First-principles data

| formula | space group | case | functional | result | experiment |
|---|---|---|---|---|---|
| ordered MoReS2.5Te1.5 | No. 6 | S-site Cl (site 4 of 5), 1/10 substitution | r2SCAN+rVV10 | lattice constant a 5.830 Å; lattice constant b 3.220 Å; lattice constant c 13.39 Å; mean distance from the doped site to its 3 nearest neighbours 2.515 Å; change in volume per atom 1.636 % | - |
| HfCuAl2 | No. 123 | neutral Hf vacancy, 32 atoms per supercell | HSE06 | density of states within about 0.4 eV of the Fermi level 0.318 states/eV per atom | - |
| ordered WSe0.5Te1.5 | No. 26 | atomically thin sheet, 1-layer-thick film | r2SCAN+rVV10 | mean distance to the nearest neighbour 2.627 Å; height between the outermost atoms 3.678 Å; lattice constant a 3.476 Å; lattice constant b 6.014 Å | - |
| SrCuBiSe3 | No. 2 | neutral Se vacancy (5-fold site), 36-atom cell, chemical potentials of the pure elements | r²SCAN | formation energy 2.35 eV | - |
| Mg2NiSi | P63/mmc | - | r2SCAN+rVV10 | density of states within about 0.4 eV of the Fermi level 0.285 states/eV per atom | - |
| InBi3Te4 | No. 139 | - | PBEsol | bulk modulus 50 GPa | - |
| ordered IrIn0.2Ga0.8 | No. 123 | (110) face, 4.2 Å slab | SevenNet-l3i5 (machine-learned potential) | surface energy 1.38 J/m2 | - |
| ScZr4N | No. 2 | neutral Zr vacancy (14-fold site), 36-atom cell, chemical potentials of the pure elements | r²SCAN | formation energy 3.57 eV | - |
| Sn6S2SeTe3 | No. 12 | (010) face, 12.9 Å slab | HSE06 | ionization potential 4.68 eV | - |
| CoPt2Cu | R3m | (11-20) surface, 8.0 Å film | HSE06 | calculated band gap 0.00 eV | - |
| zinc-blende ScN | F-43m | - | r²SCAN | bulk modulus 150 GPa | ScN (Fm-3m): bulk modulus = 221 GPa (powder, synchrotron XRD in a diamond anvil cell to 53.9 GPa) |
| ordered Mg0.5Zn0.5Sc2Ag | No. 166 | Mg-site Pb, 1/4 substitution | r²SCAN | lattice constant a 4.872 Å; lattice constant c 23.82 Å; mean distance from the doped site to its 14 nearest neighbours 3.240 Å; change in volume per atom 0.458 % | - |